scheelite HfGeO$_{4}$, (001) slab, 5.3 Å thick film / LDA / E$_{vac}$ − E$_{VBM}$ 7.58 eV
MoSSe (Pm), 2D slab, 1-layer-thick film / HSE06@PBE (remark: doubtful) / E$_{vac}$ − E$_{VBM}$ 6.13 eV
CrCl$_{3}$, 2D slab / PBEsol / E$_{vac}$ − E$_{VBM}$ 6.47 eV
CuPt-type GaInAs$_{2}$, (11-20) slab, 12.5 Å thick film / PBEsol+D3 / E$_{vac}$ − E$_{VBM}$ 4.84 eV
BiSrS$_{2}$F (P4/nmm), 2D slab, 1-layer-thick film / r2SCAN+rVV10 / E$_{vac}$ − E$_{VBM}$ 5.30 eV
BiSbTe$_{3}$ (R3m), 2D slab, 1-layer-thick film / optB86b-vdW / E$_{vac}$ − E$_{VBM}$ 5.24 eV
GaSe (P-6m2), sheet, 1 layer / PBEsol+D3(BJ) / E$_{vac}$ − E$_{VBM}$ 5.88 eV [observed: GaSe (P-6m2): ionisation energy 5.4 eV (ultraviolet photoemission in ultrahigh vacuum)]
ZnHg$_{2}$S$_{2}$Se (P3m1), (11-20) slab, 8.3 Å thick film / r2SCAN / E$_{vac}$ − E$_{VBM}$ 5.86 eV
α-quartz GeO$_{2}$, (0001) slab, 7.6 Å thick film / PBEsol / E$_{vac}$ − E$_{VBM}$ 8.24 eV
CuPt-ordered In$_{2}$PAs, (11-20) slab, 8.4 Å thick film / HSE06 / E$_{vac}$ − E$_{VBM}$ 5.44 eV
ZnMgO$_{2}$ (R3m), (11-20) slab, 4.9 Å thick film / HSEsol / E$_{vac}$ − E$_{VBM}$ 6.67 eV
ZrSSe (P-3m1), 2D slab, 4 monolayers / rSCAN / E$_{vac}$ − E$_{VBM}$ 6.10 eV
WSSe (R3m), 2D slab, 2 monolayers / r2SCAN+rVV10 (remark: doubtful) / E$_{vac}$ − E$_{VBM}$ 4.57 eV
Zn$_{2}$MgS$_{3}$ (Cc), (010) slab, 17.2 Å thick film / LDA / E$_{vac}$ − E$_{VBM}$ 6.21 eV
SnGeSe$_{2}$ (P2$_{1}$/m), 2D slab, 1-layer-thick film / PBE0@PBE / E$_{vac}$ − E$_{VBM}$ 5.36 eV
Si$_{5}$GeAs$_{3}$P$_{3}$, 2D slab / PBE (remark: doubtful) / E$_{vac}$ − E$_{VBM}$ 5.49 eV